Computed values

## InAlP2 [Cm], (010) surface, 4.0 Å film
PBE+D3(BJ) results
E_vac − E_VBM: 5.83 eV

## ScAlN2 [I41/amd], (001) surface, 6.3 Å film
PBEsol results
E_vac − E_VBM: 3.85 eV

## Al1 As4 Ga3(11-20) surface [P3m1, no. 156], 4.0 Å film
LDA results
E_vac − E_VBM: 5.62 eV

## Bi1 Sb3 Se2 Te4 [Cm, no. 8], free-standing 2D crystal, 1 layer
HSE06 results
E_vac − E_VBM: 5.26 eV

## Ga3 P2 Sb1(11-20) surface [P3m1, no. 156], 6.0 Å film
HSE06 results
E_vac − E_VBM: 5.50 eV

## Al5InP6 [Cm], (010) surface, 5.9 Å film
HSE06 results
E_vac − E_VBM: 6.13 eV

## Al2 As1 Ga1 P2(11-20) surface [P3m1, no. 156], 7.9 Å film
PBE0@PBE results
E_vac − E_VBM: 6.24 eV

## Cd2 S1 Se1(11-20) surface [P3m1, no. 156], 8.6 Å film
revTPSS results
E_vac − E_VBM: 6.02 eV

## Ge1 Si1 Sn2(11-20) surface [P3m1, no. 156], 6.4 Å film, hydrogen-capped
PBEsol results
E_vac − E_VBM: 4.93 eV

## zinc-blende GaAs [F-43m], (110) surface, 6.0 Å film
PBEsol+D3(BJ) results
E_vac − E_VBM: 5.01 eV
experimental value: ionisation energy = 5.47 eV ((110) face)

## rutile MgF2(001) surface [P42/mnm, no. 136], 6.2 Å film
PBE results
E_vac − E_VBM: 8.30 eV

## Mg2SnSiN4 [I-4], (100) surface, 4.7 Å film
HSE06 results
E_vac − E_VBM: 5.03 eV

## Na2TaNbO6 [R-3], (11-20) surface, 5.5 Å film
PBE results
E_vac − E_VBM: 5.95 eV

## KNaSe [F-43m], (110) surface, 7.7 Å film
r²SCAN results
E_vac − E_VBM: 4.05 eV

## rhombohedral GeSe [R3m], sheet, 3 layers
rSCAN results
remark: doubtful: the k-points may have missed a band edge, or a crossing of bands
E_vac − E_VBM: 3.63 eV
experimental value: GeSe (orthorhombic (GeS-type, Pnma)): ionisation energy = 5.47 eV (photoemission)

## Ga1 N3 Sc2(001) surface [I4/mmm, no. 139], 6.6 Å film
PBE results
E_vac − E_VBM: 3.37 eV

## stishovite (SiO2) [P42/mnm, no. 136], (100) facet, 8.5 Å film
optB88-vdW results
E_vac − E_VBM: 8.85 eV
experimental value: SiO2 (amorphous): ionisation energy = 9.4 eV

## Mo2 O8 Zr1 [P-3m1, no. 164], free-standing 2D crystal, 2 layers
LDA results
E_vac − E_VBM: 9.11 eV

## theta-Al2O3(100) surface [C2/m, no. 12], 5.8 Å film
PBE0@PBE results
E_vac − E_VBM: 8.76 eV

## rock-salt NaBr(110) surface [Fm-3m, no. 225], 6.3 Å film
AM05 results
E_vac − E_VBM: 5.49 eV

## Al1 In3 N4(11-20) surface [P3m1, no. 156], 5.1 Å film
PBEsol results
E_vac − E_VBM: 5.18 eV

## wurtzite CuI [P63mc], (10-10) surface, 11.1 Å film
PBE results
E_vac − E_VBM: 4.69 eV
experimental value: CuI (F-43m): ionisation energy = 5.2 eV

## diamond (C), (111) facet, 10.3 Å film, hydrogen-capped
HSE06@PBE results
E_vac − E_VBM: 4.14 eV

## rock-salt PbSe [Fm-3m], (110) surface, 10.8 Å film
r²SCAN results
E_vac − E_VBM: 4.47 eV

## Cd1 S1 Se1 Zn1(11-20) surface [R3m, no. 160], 8.0 Å film
PBEsol results
E_vac − E_VBM: 5.85 eV

## Cd5 S2 Se2 Te1(100) surface [Imm2, no. 44], 8.6 Å film
rev-vdW-DF2 results
E_vac − E_VBM: 5.82 eV

## C1 Li4 Sr1 Te1(11-20) surface [R3m, no. 160], 10.6 Å film
LDA results
remark: doubtful: the cells may differ in a second way, such as a distortion that only some of them made, so their differences needn't come from the stated change
E_vac − E_VBM: 2.44 eV

## Ba2 Te3(110) surface [I41md, no. 109], 9.4 Å film
rSCAN results
E_vac − E_VBM: 4.61 eV

## Ge1 Si1(010) surface [Imm2, no. 44], 6.5 Å film, hydrogen-capped
RPBE results
E_vac − E_VBM: 4.57 eV

## Hg1 S1 Se1 Zn1(11-20) surface [P3m1, no. 156], 10.1 Å film
PBEsol results
E_vac − E_VBM: 5.52 eV

## ScInN2 [P4/mmm], (110) surface, 4.6 Å film
rSCAN results
E_vac − E_VBM: 3.95 eV

## Bi1 Sb1 Sn1 Te4 [R3m, no. 160], free-standing 2D crystal, 2 layers
revTPSS results
remark: doubtful
E_vac − E_VBM: 4.91 eV